Calculated properties

With WC, we obtain for W$_3$Al (space group Pm$\bar{3}$n, cubic) a density of states within about 0.2 eV of the Fermi level of 0.416 states/eV per atom.
With PBEsol, we obtain for Pd$_2$Ag (space group Cmcm, orthorhombic) (8 GPa) a density of states within about 0.2 eV of the Fermi level of 0.890 states/eV per atom.
Calculations on Cs$_2$InCuO$_2$ (space group C2/m, monoclinic) (at the lattice parameters of Cs$_2$AgCuO$_2$) with PBEsol yield a density of states within about 0.2 eV of the Fermi level of 0.271 states/eV per atom, a shear modulus (Hill average) of 4.90 GPa, a Young's modulus (Hill average) of 13.53 GPa, a Poisson's ratio (Hill average) of 0.380, a longitudinal speed of sound in a polycrystal of 2.287 km/s and a transverse speed of sound in a polycrystal of 1.007 km/s.
With PW91, we obtain for NbMoN2 (space group P-6m2) (-1% biaxial strain in the (0001) plane) a density of states within about 0.2 eV of the Fermi level of 0.487 states/eV per atom, a mean Fermi velocity of 3.689 10⁵ m/s, an energy relative to the unstrained cell of 4.199 meV/atom and a mean in-plane stress, positive in tension of -6.534 GPa.
With PBEsol, we obtain for CoB (space group Pnma) (+1.2% uniaxial strain along [010]) (remark: doubtful) a density of states within about 0.2 eV of the Fermi level of 0.195 states/eV per atom.
With AM05, we obtain for MgSiPAs (space group R3m) (+3% biaxial strain in the (0001) plane) a density of states within about 0.2 eV of the Fermi level of 0.325 states/eV per atom and a mean Fermi velocity of 2.935 10⁵ m/s.
With WC, we obtain for fluorite-type NbH2 (space group Fm-3m) a density of states within about 0.2 eV of the Fermi level of 0.337 states/eV per atom and a mean Fermi velocity of 5.339 10⁵ m/s.
Calculations on VCuNi (space group Imm2, orthorhombic) with PBE yield a density of states within about 0.2 eV of the Fermi level of 0.736 states/eV per atom and a mean Fermi velocity of 3.294 10⁵ m/s.
Calculations on titanium monosilicide (space group Cmmm, orthorhombic) ((010) in-plane biaxial strain of -0.5%) with PBEsol yield a density of states within about 0.2 eV of the Fermi level of 0.551 states/eV per atom, a mean Fermi velocity of 4.345 10⁵ m/s, an energy relative to the unstrained cell of 0.737 meV/atom and a mean in-plane stress, positive in tension of -1.102 GPa.
Calculations on W$_5$Co (space group Cmmm, orthorhombic) with PBE yield a density of states within about 0.2 eV of the Fermi level of 0.871 states/eV per atom, a spin polarisation near the Fermi level of -17.23 % and a largest spin moment on one atom of 1.294 μB.
With LAK, we obtain for Hf$_2$Nb$_3$N$_5$ (space group R$\bar{3}$m, rhombohedral) (20 GPa) a density of states within about 0.2 eV of the Fermi level of 0.356 states/eV per atom.
Calculations on TiCo$_3$ (space group I4/mmm, tetragonal) with PBEsol yield a density of states within about 0.2 eV of the Fermi level of 1.267 states/eV per atom, a mean Fermi velocity of 2.171 10⁵ m/s, a spin polarisation near the Fermi level of -67.79 % and a largest spin moment on one atom of 1.190 μB.
With r2SCAN, we obtain for niobium diantimonide (space group C2/m, monoclinic) (remark: doubtful) a density of states within about 0.2 eV of the Fermi level of 0.129 states/eV per atom.
Calculations on CsCl-type PdMg with MS2 yield a density of states within about 0.2 eV of the Fermi level of 0.439 states/eV per atom and a mean Fermi velocity of 5.937 10⁵ m/s.
With rSCAN, we obtain for ZnZrO3 (space group Pm-3m) (at 6 GPa) (remark: doubtful) a density of states within about 0.2 eV of the Fermi level of 0.123 states/eV per atom.
Calculations on Zr$_2$Mo$_3$C$_3$Sn$_2$ (space group P3m1, trigonal) (3 GPa) with PBE yield a density of states within about 0.2 eV of the Fermi level of 0.665 states/eV per atom.
With LDA, we obtain for ordered Hf$_{0.25}$Ti$_{0.75}$Si (space group Pmmm, orthorhombic) (7.5 GPa) a density of states within about 0.2 eV of the Fermi level of 0.472 states/eV per atom.
With LAK, we obtain for YInAl$_2$As$_4$ (space group P4/mmm, tetragonal) a density of states within about 0.2 eV of the Fermi level of 0.303 states/eV per atom.
Calculations on LaPtZnGa (space group R3m, rhombohedral) with PBEsol yield a density of states within about 0.2 eV of the Fermi level of 0.628 states/eV per atom and a mean Fermi velocity of 3.873 10⁵ m/s.
Calculations on Ca$_2$SnPBr$_3$ (space group P4/mmm, tetragonal) (+1.5% axial strain in the [100] direction) with r2SCAN yield a density of states within about 0.2 eV of the Fermi level of 0.092 states/eV per atom, an energy relative to the unstrained cell of 1.642 meV/atom and a uniaxial stress, positive in tension of 1.199 GPa.
With PBE, we obtain for Ba$_2$FeVO$_6$ (space group Pmm2, orthorhombic) ((100)-plane biaxial strain: -4.5%, cell clamped out of plane) a density of states within about 0.2 eV of the Fermi level of 0.245 states/eV per atom, a spin polarisation near the Fermi level of -31.33 % and a largest spin moment on one atom of 2.850 μB.
With PBE, we obtain for La$_2$VMoN$_4$ (space group P$\bar{6}$m2, hexagonal) a density of states within about 0.2 eV of the Fermi level of 0.394 states/eV per atom.
Calculations on sodium disulfide (space group Fm$\bar{3}$m, cubic) (6 GPa) with PBE yield a density of states within about 0.2 eV of the Fermi level of 1.607 states/eV per atom, a mean Fermi velocity of 2.313 10⁵ m/s and an enthalpy relative to the P63/mmc structure of 563.2 meV/atom.
With PBE+D3(BJ), we obtain for vanadium disulfide (space group P$\bar{3}$m1, trigonal) a density of states within about 0.2 eV of the Fermi level of 0.701 states/eV per atom and a mean Fermi velocity of 3.335 10⁵ m/s.
Calculations on ordered Ta$_{1.5}$Nb$_{1.5}$Pb (space group R32, rhombohedral) with WC yield a density of states within about 0.2 eV of the Fermi level of 1.136 states/eV per atom.
Experimentally, HoSb (Fm-3m) has an ordered moment of 9.3 μB (powder, for Ho, neutron diffraction). Calculations on holmium antimonide (space group Fm$\bar{3}$m, cubic) with PBEsol yield a density of states within about 0.2 eV of the Fermi level of 8.834 states/eV per atom, a mean Fermi velocity of 0.321 10⁵ m/s, a spin polarisation near the Fermi level of -96.51 % and a largest spin moment on one atom of 3.607 μB.
Calculations on LiAg$_2$Cd (space group Fm$\bar{3}$m, cubic) (at the lattice parameters of MgAg$_2$Cd) with PBEsol yield a density of states within about 0.2 eV of the Fermi level of 0.304 states/eV per atom, a mean Fermi velocity of 11.76 10⁵ m/s, an elastic constant C11 of 54.50 GPa, an elastic constant C12 of 54.72 GPa and an elastic constant C44 of 32.57 GPa.
With PBE, we obtain for LaCu$_2$ (space group P6/mmm, hexagonal) (3 GPa) a density of states within about 0.2 eV of the Fermi level of 0.601 states/eV per atom and a mean Fermi velocity of 5.386 10⁵ m/s.
Calculations on Ag$_3$Ni (space group Pm$\bar{3}$m, cubic) with rSCAN (remark: doubtful) yield a density of states within about 0.2 eV of the Fermi level of 0.452 states/eV per atom.
With PBEsol, we obtain for Zr3P2S3 (space group P-62m) (-1.5% uniaxial strain along [0001], other dimensions held) a density of states within about 0.2 eV of the Fermi level of 0.190 states/eV per atom, an energy relative to the unstrained cell of 2.292 meV/atom and a uniaxial stress, positive in tension of -2.262 GPa.
With PBE, we obtain for TaOS (space group Cmmm) (at 2 GPa) a density of states within about 0.2 eV of the Fermi level of 0.500 states/eV per atom.
With r2SCAN, we obtain for Sr$_2$FeTaO$_6$ (space group P4/mmm, tetragonal) (+1.5% strain along [100], no Poisson relaxation) a density of states within about 0.2 eV of the Fermi level of 0.138 states/eV per atom, a spin polarisation near the Fermi level of -66.94 %, a largest spin moment on one atom of 4.005 μB, an energy relative to the unstrained cell of 2.835 meV/atom and a uniaxial stress, positive in tension of 5.022 GPa.